First-principles data

formula, space group, case, functional, remark, result, measured
Ba2Zr7O16, R-3, -, HSE06@PBE, -, theoretical band gap 5.71 eV, -
tetragonal YOCl, P4/nmm, -, r2SCAN meta-GGA, -, "lowest zone-centre optic mode frequency (negative when imaginary) 99.24 cm⁻¹; average high-frequency dielectric constant 3.979; n_avg (long-wavelength limit, mean over directions) 1.995; Δn (n_e − n_o) -0.069", -
orthorhombic SnSe, "Pnma, no. 62", sheared by +3.6% between the [001] and [100] axes, rVV10, without LO-TO splitting, highest Γ-point phonon frequency 173 cm⁻¹, -
AlB7N8, "P-6m2, no. 187", 2 GPa, HSE06@PBE, -, theoretical smallest direct gap 3.940 eV, -
InS, "P63/mmc, no. 194", initially wurtzite, PBE+D3(BJ), -, average volume per atom 27.0 Å³/atom, InS (Pnnm): volume = 23.29 Å³/atom (diffraction)
HfSnO4, P21/c, -, r2SCAN meta-GGA, -, theoretical smallest direct gap 3.242 eV, -
ordered SnS0.5Se1.5, -, 2D sheet, DFT-LDA, -, IP 6.22 eV, -
Ti2TaMoSe8, "Pmm2, no. 25", +2.4% isotropic strain within the (010) plane, DFT-LDA, -, average volume per atom 21.0 Å³/atom, -